With vdW-DF3-opt2, we obtain for ScVFe$_2$(110) (P4/mmm) (10.3 Å film) a DOS within ~0.2 eV of E$_F$ of 0.930 states/eV per atom.

With GGA-PBEsol, we obtain for Pd$_2$Co$_3$NiSn$_8$ (P1) an aggregate compressional wave velocity V$_P$ of 4.551 km/s, a transverse sound velocity v$_t$ of the polycrystalline aggregate of 2.385 km/s and an elastic-constant Debye temperature T$_D$ of 301.7 K.

With HSE12, we obtain for LiC$_2$HO$_2$(010) (P$\bar{1}$) (9.4 Å film) an electron affinity of 2.50 eV.

With GGA-PBEsol, we obtain for VPd$_{11}$(010) (Cmmm) (17.4 Å film) a DOS within ~0.2 eV of E$_F$ of 1.263 states/eV per atom.

Calculations on a P atom occupying an O lattice site ($\mathrm{P_{O}}$) (site 6 of 8) in V$_3$GaO$_8$ (P1) (1 in 24) with r2SCAN meta-GGA yield a lattice parameter along the a axis of 3.677 Å, a lattice parameter b of 6.337 Å, a cell length c of 6.618 Å, an average nearest-neighbor distance at the 3-coordinate dopant site of 2.280 Å and a lattice volume change on a per-atom basis of 4.208 %.

Calculations on Hf$_4$PtSe$_6$Te$_4$ (P3m1) with r2SCAN+SOC yield a DOS within ~0.4 eV of E$_F$ of 0.177 states/eV per atom.

With MACE-MPA-0 (machine-learned potential), we obtain for a Sb atom occupying a Mo lattice site ($\mathrm{Sb_{Mo}}$) in TaMoN (P4/nmm) (1 in 8) an energy of substitution of 2.18 eV.

With r2SCAN+SOC, we obtain for a Si atom occupying an Al lattice site ($\mathrm{Si_{Al}}$) in Ta$_2$NiAl$_3$ (R$\bar{3}$m) (1 in 12) a DOS within ~0.4 eV of E$_F$ of 0.457 states/eV per atom.

With HSE06 hybrid DFT, we obtain for CrCuAl(101) (P4/nmm) (8.3 Å film) a calculated bandgap energy of 0.00 eV.

With MS0, we obtain for Mg$_2$Cd$_4$S$_5$Te (Cm) (remark: doubtful: it includes the strain energy of another functional's geometry) a formation enthalpy of -0.87 eV per atom.

With r2SCAN meta-GGA, we obtain for GaBiTe$_2$(10$\bar{1}$0) (R$\bar{3}$m) (7.6 Å film) a γ$_{surf}$ of 0.31 J m⁻².

Calculations on Hf$_2$PtSe$_4$TeS (Cm) with rev-vdW-DF2 (remark: doubtful: the gap is so narrow that the bands may be inverted) yield a CBM effective mass of 0.42 m₀.

Calculations on the (100) surface of FePt3Ga (C2/c) (6.5 Å film) with HSE06 hybrid DFT yield a net magnetic moment μ of 0.81 Bohr magnetons per atom.

With HSE03, we obtain for Ta$_3$Nb$_3$Pt$_2$(10$\bar{1}$0) (R32) (4.2 Å film) a DOS within ~0.2 eV of E$_F$ of 0.759 states/eV per atom.

Calculations on an As atom occupying a P lattice site ($\mathrm{As_{P}}$) (8-fold site) in La$_2$ScRh$_4$P$_3$ (P$\bar{4}$m2) (1 in 12) with GGA-PBEsol yield an energy of substitution of 0.18 eV.

With GGA-PBEsol, we obtain for neutral Mg on the Al site ($\mathrm{Mg_{Al}}$) in MgY$_3$Pd$_2$CuAl$_2$ (Amm2) (36-atom cell) a DOS within ~0.4 eV of E$_F$ of 0.633 states/eV per atom.

Calculations on a neutral Pb-on-Tl antisite in Tl2PbHfSe4 (C2/c) (32-atom cell, from the pure elements) with r2SCAN+rVV10 (remark: doubtful: it includes the strain energy of another functional's geometry) yield a ΔE$_f$ of 1.09 eV.

Calculations on the (10-10) surface of Co2AuCuSn4 (P-3m1) (7.0 Å film) with GGA-PBEsol yield a DOS within ~0.2 eV of E$_F$ of 0.650 states/eV per atom.

Calculations on NiGaSn (F-43m) with vdW-DF3-opt2 yield a DOS within ~0.4 eV of E$_F$ of 0.365 states/eV per atom.

Calculations on neutral interstitial Bi ($\mathrm{Bi_{i}}$) in Bi$_2$InSe$_4$I (C2/m) (24-atom cell) with HSE06 hybrid DFT yield a calculated largest gap near E$_F$ of 0.993 eV and a calculated E$_{LUMO}$ − E$_{HOMO}$ of 0.000 eV.

With r2SCAN+D3(BJ)-ATM, we obtain for a P atom occupying a S lattice site ($\mathrm{P_{S}}$) (site 5 of 6) in HgZn$_5$S$_6$ (P3m1) (1 in 24) an energy of substitution of 2.54 eV.

With DFT-LDA, we obtain for V$_2$Ni$_{13}$ (P$\bar{1}$) (remark: doubtful: it includes the strain energy of another functional's geometry) a formation enthalpy of -0.14 eV per atom.

Calculations on strontium carbonate (P2$_1$/m) with HSE06 hybrid DFT yield an atomic volume of 13.6 Å^3/atom. Experiment gives SrCO3 (Pnma) a volume of 12.84 Å³/atom (diffraction).

Calculations on Sb substituting for Te in Zn3S2Te (P3m1) (1 in 4) with r2SCAN meta-GGA (remark: doubtful: the moment doesn't fit the electron count, so bands are partly filled on this k-mesh) yield a net μ$_{spin}$ per cell of 0.556 μB and a largest atomic spin magnetic moment of 0.134 μB.

Calculations on the (10-10) surface of Y3Ni2AuIn3 (P-62m) (19.5 Å film) with HISS yield a vacuum work function of 3.51 eV.

With HSE06 hybrid DFT, we obtain for a neutral Se vacancy (next to 1 Cu and 3 Mn) in CuMn4GaSe8 (I-4m2) (28-atom cell, from the pure elements) (remark: doubtful: it includes the strain energy of another functional's geometry) a ΔE$_f$ of 1.19 eV.

With HISS, we obtain for Ba3MgAg2 (P4/mmm) a DOS within ~0.2 eV of E$_F$ of 0.886 states/eV per atom.

Calculations on a B atom occupying a C lattice site ($\mathrm{B_{C}}$) (4-fold site) in Al$_6$C$_3$N$_2$ (R$\bar{3}$m) (1 in 12) with GAM (remark: doubtful) yield an energy of substitution of 1.88 eV.

With GGA-PBEsol, we obtain for a Te atom occupying a Br lattice site ($\mathrm{Te_{Br}}$) in RbBrCl$_2$ (R$\bar{3}$m) (1 in 12) a net μ$_{spin}$ per cell of 1 μB and a largest atomic spin magnetic moment of 0.388 μB.

With GGA-PBEsol, we obtain for a neutral Ga vacancy in CuInGa4O8 (F-43m) (28-atom cell) a DOS within ~0.4 eV of E$_F$ of 0.298 states/eV per atom, a degree of spin polarisation around E$_F$ of -60.04 %, a net μ$_{spin}$ per cell of 3 μB and a largest atomic spin magnetic moment of 0.689 μB.

Calculations on Be$_2$HgZnTe$_4$(11$\bar{2}$0) (P3m1) (10.4 Å film) with HSE06 hybrid DFT yield an electron affinity of 3.31 eV.

Calculations on Ni$_2$CuAgIn$_2$ (Amm2) with r2SCAN meta-GGA yield a lattice parameter along the a axis of 4.236 Å, a lattice parameter b of 5.468 Å, a cell length c of 8.973 Å, a crystal density of 8.284 g/cc, a mean nearest-neighbour distance of 2.534 Å and an average distance from In to its 6 nearest neighbors of 2.646 Å.